{"compound": "LuAu3As2", "space_group": "C2/m", "system": "at 2.5 GPa", "method": "DFT (PBEsol)", "calculated energy gap [eV]": 0.00}
{"compound": "FeRh2Ge", "space_group": "I4/mmm", "system": "↑↑ spin arrangement", "method": "DFT (PBEsol)", "electronic density of states near the Fermi level (within about 0.4 eV) [states/eV per atom]": 0.814, "spin polarization near the Fermi level [%]": -54.34, "maximum local spin moment [μ_B]": 2.950}
{"compound": "Ta3Ru2CN4", "space_group": "P3m1", "method": "HSE12s", "average volume per atom [Å³ per atom]": 10.7}
{"compound": "ordered Ge0.5Sn0.5S0.5Te0.5", "space_group": "R3m", "system": "shear strain of +1.8% between the [11-20] and [0001] directions", "method": "hybrid DFT (HSE06)", "calculated minimum direct band gap [eV]": 0.622, "E_strain [meV per atom]": 0.086, "τ [GPa]": 0.563}
{"compound": "PbCdSTe", "space_group": "R3m", "method": "LAK", "remark": "doubtful: it includes the strain energy of another functional's geometry", "E_f [eV per atom]": -0.56}
{"compound": "Sn5Ge10Pb", "space_group": "P3m1", "system": "+2% biaxial strain in the (0001) plane", "method": "DFT (PBEsol)", "calculated energy gap [eV]": 0.00}
{"compound": "YSc2In2N5", "space_group": "I4/mmm", "method": "DFT (PBEsol)", "conduction-band effective mass [m0]": 0.32}
{"compound": "NbMo4Co", "space_group": "F-43m", "method": "DFT-LDA", "remark": "not the ground state; doubtful: it includes the strain energy of another functional's geometry", "E_f [eV per atom]": 0.46}
{"compound": "Ru2AgCu5", "space_group": "P3m1", "method": "r²SCAN+rVV10", "remark": "doubtful: it includes the strain energy of another functional's geometry", "E_f [eV per atom]": 0.25}
{"compound": "Cu2SiSe3", "space_group": "Cc", "system": "-2.4% biaxial strain in the (010) plane", "method": "DFT (r2SCAN)", "longest Cu bond length in the first coordination shell [Å]": 2.417, "lattice strain Δd/d0 of the (010) planes [%]": 1.895}
{"compound": "FeCo2Zn", "space_group": "Fm-3m", "method": "hybrid DFT (HSE06)", "average volume per atom [Å³ per atom]": 12.6}
{"compound": "CO2", "space_group": "P42/mnm", "system": "at 4 gigapascals", "method": "r²SCAN+D3(BJ)", "isotropic shear modulus μ (Hill approximation) [GPa]": 10.96, "Hill-averaged Young's modulus [GPa]": 29.58, "C11 [GPa]": 36.63, "C12 [GPa]": 32.30, "C13 [GPa]": 27.29, "lab value": "CO2 (solid, Pa-3) at ambient pressure: Young's modulus = 13.12 GPa (80 K)"}
{"compound": "CuNi5Al2", "space_group": "I4/mmm", "method": "hybrid DFT (HSE06)", "average volume per atom [Å³ per atom]": 11.1}
{"compound": "Ti2CoVSi2", "space_group": "R3m", "method": "vdW-DF-cx", "magnetic moment [μB per atom]": 0.25}
{"compound": "SrPb2SnTe3S", "space_group": "Pm", "method": "hybrid DFT (HSE06)", "conduction-band effective mass [m0]": 0.32}
{"compound": "Ga7N2P2As3", "space_group": "Cm", "method": "RS-DDH", "calculated minimum direct band gap [eV]": 0.869}
{"compound": "MgCdZnSe2S", "space_group": "P1", "system": "P1 order with 50% unlike pairs", "method": "SevenNet-l3i5 (machine-learned potential)", "E_f [eV per atom]": -0.88}
{"compound": "3R-ScCuO2", "method": "hybrid DFT (HSE06)", "average volume per atom [Å³ per atom]": 12.9, "lab value": "volume = 12.75 Å³/atom (diffraction)"}
{"compound": "NaSc2SbO6", "space_group": "R3", "method": "DFT (PBEsol)", "lowest ω_opt(Γ) (< 0 if imaginary) [cm-1]": 147.7, "mean high-frequency relative permittivity": 4.155, "direction-averaged n(0)": 2.038, "signed birefringence (nε − nω)": -0.056}
{"compound": "C2H4N2S2", "space_group": "P21/c", "method": "r²SCAN+D3(BJ)", "average volume per atom [Å³ per atom]": 12.1}
{"compound": "full-Heusler ZrCo2Ga", "system": "biaxial ε∥ = +1%, (001) plane", "method": "DFT-LDA", "average volume per atom [Å³ per atom]": 13.1}
{"compound": "Au5In2Sn2", "space_group": "P-3m1", "system": "at 0.5 gigapascals", "method": "SG4", "average volume per atom [Å³ per atom]": 20.9}
{"compound": "C2H6Hg", "space_group": "P21/c", "method": "r²SCAN+D3(BJ)", "average volume per atom [Å³ per atom]": 10.6}
{"compound": "Cr6InSi", "space_group": "Pm-3", "method": "DFT (PBEsol)", "bulk modulus [GPa]": 214}
{"compound": "Nb3AlN", "space_group": "Cmcm", "system": "on the lattice of Nb3GaN", "method": "DFT (r2SCAN)", "electronic density of states near the Fermi level (within about 0.2 eV) [states/eV per atom]": 0.503, "isotropic shear modulus μ (Hill approximation) [GPa]": 102.4, "Hill-averaged Young's modulus [GPa]": 265.8, "Poisson's ratio (Voigt–Reuss–Hill average)": 0.298, "longitudinal sound velocity vl (polycrystalline) [km s⁻¹]": 6.971, "transverse elastic wave velocity in the polycrystal [km s⁻¹]": 3.742}
{"compound": "RuCoAl2", "space_group": "P4/mmm", "system": "with the lattice vectors of FeCoAl2", "method": "LDA+SOC", "electronic density of states near the Fermi level (within about 0.2 eV) [states/eV per atom]": 0.593, "maximum local spin moment [μ_B]": 0.000}
{"compound": "Zr3Ti3Sn2Si", "space_group": "P-62m", "method": "hybrid DFT (HSE06)", "E_f [eV per atom]": -0.71}
{"compound": "Ni5Au", "space_group": "P4/mmm", "method": "vdW-DF-cx", "E_f [eV per atom]": 0.11}
{"compound": "Mo16AgAu", "space_group": "C2/m", "system": "+0.8% uniaxial strain parallel to [100]", "method": "EAM (force field)", "average volume per atom [Å³ per atom]": 15.9}
{"compound": "Ag2CuAlSe4", "space_group": "I-4", "method": "mTASK", "electronic density of states near the Fermi level (within about 0.2 eV) [states/eV per atom]": 0.757}
{"compound": "Al3NiRu", "space_group": "P3m1", "method": "DFT-LDA", "calculated energy gap [eV]": 0.00}
{"compound": "Sc2S3", "space_group": "R-3m", "method": "vdW-DF2", "calculated minimum direct band gap [eV]": 2.120, "lab value": "Sc2S3 (Fddd): band gap = 2.8 eV"}